DFT results

fct iron platinum; DFT (PBEsol); lowest q = 0 optical phonon frequency ν_opt (minus sign if imaginary) 167.3 1/cm
In2Ti3 in R-3m; r2SCAN meta-GGA (remark: doubtful); lowest q = 0 optical phonon frequency ν_opt (minus sign if imaginary) 118.3 1/cm
BaGeP2Se8 in C2/m; DFT (PBEsol); lowest q = 0 optical phonon frequency ν_opt (minus sign if imaginary) -34.82 1/cm
Cd3BeSe2Te2 in Cmm2; r2SCAN meta-GGA; lowest q = 0 optical phonon frequency ν_opt (minus sign if imaginary) 38.03 1/cm; mean κ_lat (T = 300 K) 4.201 W/mK; Tr(κL)/3 at 300 K with zero isotopic mass variance 4.283 W/mK
VLuN2 in P63/mmc; DFT (PBEsol); lowest q = 0 optical phonon frequency ν_opt (minus sign if imaginary) 81.10 1/cm
Ga3Al3P2Sb4 in P3m1; DFT (PBEsol); lowest q = 0 optical phonon frequency ν_opt (minus sign if imaginary) 31.58 1/cm
Sr2SiF8 in C2/m, +2% [001] uniaxial strain; HSE06 hybrid DFT; lowest q = 0 optical phonon frequency ν_opt (minus sign if imaginary) 80.21 1/cm
Ru3CuNi2Pt2 in Fmmm, biaxial ε∥ = +2%, (001) plane; r2SCAN meta-GGA; lowest q = 0 optical phonon frequency ν_opt (minus sign if imaginary) 56.62 1/cm
MoW2NbB4 in Amm2; PET-MAD-S 1.6 (machine-learned potential); lowest q = 0 optical phonon frequency ν_opt (minus sign if imaginary) 131.1 1/cm
SnZrO4 in I41/amd; WC; lowest q = 0 optical phonon frequency ν_opt (minus sign if imaginary) -43.15 1/cm
PtMgLiSb in F-43m; r2SCAN meta-GGA; lowest q = 0 optical phonon frequency ν_opt (minus sign if imaginary) 82.06 1/cm
InAl4NPAs3 in Cm; GFN1-xTB (tight binding); lowest q = 0 optical phonon frequency ν_opt (minus sign if imaginary) 44.08 1/cm
paratellurite (tellurium dioxide); r2SCAN meta-GGA; lowest q = 0 optical phonon frequency ν_opt (minus sign if imaginary) 56.06 1/cm; average high-frequency dielectric constant 5.006; long-wavelength index of refraction (isotropic average) 2.237; birefringence (ne − no) 0.142 [experimental value: electronic permittivity = 5.38 (alpha, tetragonal paratellurite, single crystal, along c, 300 K, FT-IR reflectance), refractive index = 2.26 (at 633 nm), size of the birefringence = 0.16 (paratellurite, single crystal, at 589 nm)]
Al3Ga3InP7 in R3m; DFT (PBEsol); lowest q = 0 optical phonon frequency ν_opt (minus sign if imaginary) 41.74 1/cm
Mo2WTa3 in P4/mmm; DFT (PBEsol); lowest q = 0 optical phonon frequency ν_opt (minus sign if imaginary) 70.35 1/cm
MgMoN2 in P63/mmc, +2.4% biaxial strain in the (11-20) plane, other dimensions held; PET-OMat-S (machine-learned potential); lowest q = 0 optical phonon frequency ν_opt (minus sign if imaginary) 101.9 1/cm
Lu2SrSe4 in Fd-3m; r2SCAN meta-GGA; lowest q = 0 optical phonon frequency ν_opt (minus sign if imaginary) 44.44 1/cm; average high-frequency dielectric constant 5.114; long-wavelength index of refraction (isotropic average) 2.261; birefringence (ne − no) 0.000
InZnHfSc in P4mm; PET-OMat-S (machine-learned potential); lowest q = 0 optical phonon frequency ν_opt (minus sign if imaginary) 93.77 1/cm
beta-tungsten, biaxial ε∥ = -0.75%, (001) plane; spline MEAM (force field); lowest q = 0 optical phonon frequency ν_opt (minus sign if imaginary) 83.58 1/cm
Cu2Pt3W in P4/mmm; DFT (PBEsol); lowest q = 0 optical phonon frequency ν_opt (minus sign if imaginary) 64.51 1/cm; phonon contribution to the basal-plane electrical resistivity at 300 K 10.16 μΩ·cm; ρc (phonon-limited, 300 K) 15.96 μΩ·cm; λep 0.281; mean free path of electrons at 300 K 9.663 nm
AlZrSc in I4mm; HSE12; lowest q = 0 optical phonon frequency ν_opt (minus sign if imaginary) 195.7 1/cm
AlGa5Sb6 in C222; PET-OMat-S (machine-learned potential); lowest q = 0 optical phonon frequency ν_opt (minus sign if imaginary) 56.95 1/cm; mean κ_lat (T = 300 K) 22.52 W/mK; Tr(κL)/3 at 300 K with zero isotopic mass variance 22.88 W/mK
AgV3Hf2 in R-3m; DFT (PBEsol); lowest q = 0 optical phonon frequency ν_opt (minus sign if imaginary) 97.85 1/cm
CaHOBr in P63mc, on the lattice of SrHOBr; DFT (PBEsol); lowest q = 0 optical phonon frequency ν_opt (minus sign if imaginary) 37.36 1/cm; average high-frequency dielectric constant 3.108; long-wavelength index of refraction (isotropic average) 1.763; birefringence (ne − no) -0.017